Calculated properties

## Cu4 Fe3 Mn1 O20 Y8 in Pm
r2SCAN+U results
largest atomic moment: 3.87 μB
magnetisation: 0.00 T
lead of parallel spins over the best other order: -123 meV per magnetic atom

## Al2 La1 V1 in P-1
r2SCAN results
remark: the magnetic order is undecided
largest atomic moment: 2.44 μB
magnetisation: 0.00 T
size of the spin polarisation at Fermi level: 0.00 %

## Ag2 C1 F6 O2 Rh1 in P-1
r2SCANh results
largest atomic moment: 0.57 μB
magnetisation: 0.00 T
lead of parallel spins over the best other order: -1 meV per magnetic atom

## AuV3O6 in Pm
r2SCAN+U results
remark: the magnetic order is undecided
largest atomic moment: 1.46 μB
magnetisation: 0.20 T
size of the spin polarisation at Fermi level: 46 %
lead of parallel spins over the best other order: 0.0 meV per magnetic atom

## In1 Ta1 V2 in P4/mmm
r2SCAN results
largest atomic moment: 2.15 μB
magnetisation: 0.00 T
size of the spin polarisation at Fermi level: 0.00 %
lead of parallel spins over the best other order: -206 meV per magnetic atom

## Mo1 O5 V2 in P2/c
r2SCAN+U results
remark: the magnetic order is undecided
largest atomic moment: 1.68 μB
magnetisation: 0.00 T
lead of parallel spins over the best other order: -9 meV per magnetic atom

## Ni1 S5 Si2 in Pnma
r2SCAN+rVV10 results
largest atomic moment: 1.38 μB
magnetisation: 0.00 T
lead of parallel spins over the best other order: -63 meV per magnetic atom

## Fe1 O3 in I222
r2SCAN+U results
largest atomic moment: 3.82 μB
magnetisation: 0.00 T
lead of parallel spins over the best other order: -302 meV per magnetic atom

## copper(II) metaarsenite (CuAs2O4) in P4_2/mbc
HSE06+D3 results
remark: the magnetic order is undecided
largest atomic moment: 0.76 μB
magnetisation: 0.12 T
lead of parallel spins over the best other order: 0.0 meV per magnetic atom
experimental value: saturation moment per atom 0.15 μB (tetragonal trippkeite (schafarzikite type), 1.85 K, SQUID magnetization)

## bismuth iron oxide (BiFeO3) in Cc
r2SCAN results
largest atomic moment: 3.73 μB
magnetisation: 0.00 T
lead of parallel spins over the best other order: -208.5 meV per magnetic atom
experimental value: BiFeO3 (R3c): ordered moment 3.75 μB (for Fe), saturation magnetisation 0.0146 T (nanostructure, 300 K, weak ferromagnetism, nanocrystalline film, from hysteresis loop)

## Cd3 Fe2 Li5 Mn2 Rb7 Se14 in Cm
r2SCAN+rVV10 results
largest atomic moment: 4.12 μB
magnetisation: 0.00 T
lead of parallel spins over the best other order: -229 meV per magnetic atom

## Ca1 H2 Ni2 in I4/mmm
r2SCAN results
remark: the magnetic order is undecided
largest atomic moment: 0.91 μB
magnetisation: 0.23 T
size of the spin polarisation at Fermi level: 71 %
lead of parallel spins over the best other order: 0.0 meV per magnetic atom

## K5 O27 Sr4 Ta5 Tc4 in P4/mmm
r2SCAN results
largest atomic moment: 1.36 μB
magnetisation: 0.00 T
lead of parallel spins over the best other order: -402 meV per magnetic atom

## B16 Fe5 N16 Ni1 S6 in C2
r2SCAN results
largest atomic moment: 3.09 μB
magnetisation: 0.00 T
size of the spin polarisation at Fermi level: 0.00 %
lead of parallel spins over the best other order: -341 meV per magnetic atom

## Fe4 Ni1 Pt2 in I4/mmm
r2SCAN results
largest atomic moment: 3.16 μB
magnetisation: 1.75 T
size of the spin polarisation at Fermi level: 57 %
lead of parallel spins over the best other order: 13 meV per magnetic atom

## Ag2 Hf1 Ir1 O5 in Pmn2_1
r2SCAN results
largest atomic moment: 0.66 μB
magnetisation: 0.00 T
size of the spin polarisation at Fermi level: 0.00 %
lead of parallel spins over the best other order: -54 meV per magnetic atom